Simulation summary

compound  symmetry  case  experimental value  method  remark  result
C2 Hf1 Si1  P3m1  -  -  HSE06@PBE  -  computed bandgap 1.7 eV
CoNi3Ge2Si2  Pm  -  -  revPBE  doubtful: it includes the strain energy of another functional's geometry  E_form -0.3 eV per atom
CdZnBr4  -  sheet  -  GLLB-SC  -  computed bandgap 5.6 eV
cubic FeBiO3  -  -  FeBiO3 (perovskite): saturation moment per atom = 0.01 μB (in a saturating field, 5 K, weak ferromagnetism of canted antiferromagnet, epitaxial film, SQUID magnetometry)  DFT-LDA  -  total magnetic moment per atom 0.6 μB/atom
Ge3Si13  Cm  +2% uniaxial strain along [100]  -  GGA-PBE  -  a-axis lattice constant 26.14 angstrom; b lattice parameter 3.893 angstrom; lattice parameter c 6.747 angstrom; density ρ 2.832 g cm⁻³; mean NN distance 2.388 angstrom; shortest Si–neighbor distance in the first coordination shell 2.366 angstrom
h-BN  P6_3/mmc  applied [11-20]–[1-100] shear of +3.38%  -  rev-vdW-DF2  -  strain energy per atom 10.87 meV/atom; τ_shear 11.56 GPa
MgZn2CdO4  Pm  -  -  GGA-PBEsol  -  a-axis lattice constant 5.356 angstrom; b lattice parameter 3.315 angstrom; lattice parameter c 5.798 angstrom; density ρ 5.346 g cm⁻³; mean NN distance 1.992 angstrom; β (conventional cell) 90.64 °
O6 Pb1 Pt2 Sr1  P-6m2  -  -  HSE  -  computed bandgap 2.4 eV
Al2 N1 P1  P3m1  -  -  PET-OMat-S (machine-learned potential)  -  lowest optical-branch frequency at the BZ center (negative for an imaginary mode) 149.1 cm^-1
Sr2HfSnO6  C2/m  +2% biaxial strain in the (001) plane  -  AM05  -  atomic volume 14 Å^3/atom
Bi1 Sb1 Se3  Cm  -  -  DFT-LDA  doubtful: it includes the strain energy of another functional's geometry  E_form -0.3 eV per atom
Ge1 O8 Si2 Sn1  C2  +1% uniaxial strain parallel to [100]  -  SevenNet-l3i5 (machine-learned potential)  -  strain energy per atom 0.148 meV/atom; uniaxial stress (tension positive) 0.297 GPa
C15 HfW2  Fd-3m  -  volume = 18.08 Å³/atom (diffraction)  MACE-MPA-0 (machine-learned potential)  -  atomic volume 19 Å^3/atom
Cd2 Se1 Te2 Zn1  Imm2  -  -  GGA-PBE  -  computed bandgap 0.5 eV
Al1 Ga3 In1 Sb5  Pm  +3% strain along [001], no Poisson relaxation  -  GGA-PBEsol  -  mean NN distance 2.700 angstrom; shortest Sb–neighbor distance in the first coordination shell 2.683 angstrom; longest Sb–X distance (X = first-shell neighbor) 2.863 angstrom
Al2 Ga1 N3  C222  -  -  r²SCAN  -  harmonic average of the effective mass of holes over crystal directions 0.639 m₀
Mn3 O6 W1  R3  -  ordered moment = 4.4 μB (Ni3TeO6-type, for Mn, 5 K, neutron powder diffraction)  r2SCAN+rVV10  -  largest local magnetic moment (spin contribution) 4.374 Bohr magnetons
As2 Ga1 In3 P2  Pmm2  -  -  GGA-PBEsol  -  a-axis lattice constant 4.139 angstrom; b lattice parameter 4.153 angstrom; lattice parameter c 11.80 angstrom; density ρ 5.125 g cm⁻³; mean NN distance 2.515 angstrom
In3 Ta2  P4/m  -  -  PET-OMat-S (machine-learned potential)  -  lowest optical-branch frequency at the BZ center (negative for an imaginary mode) 51.66 cm^-1
Bi2 Ga1 In1  P-4m2  -  -  PET-MAD-S 1.6 (machine-learned potential)  -  lowest optical-branch frequency at the BZ center (negative for an imaginary mode) 37.55 cm^-1
monoclinic Ag2CO3  -  -  formation enthalpy = -505.8 kJ/mol, or -0.8737 eV/atom (powder, 298 K, standard thermochemical value)  PBE+D3(BJ)  doubtful: it includes the strain energy of another functional's geometry  E_form -0.7 eV per atom
Re4 S3 Se5  Cm  -  -  PBE+D3(BJ)  -  avg. NN distance at the Re site (6 neighbors) 2.489 angstrom
double perovskite Ba2ZnMoO6  -  -  -  DFT-LDA  doubtful: it includes the strain energy of another functional's geometry  E_form -2.8 eV per atom
Se2 Zr1  P-3m1  -1.5% uniaxial strain parallel to [11-20]  -  PBE+D3(BJ)  -  atomic volume 24 Å^3/atom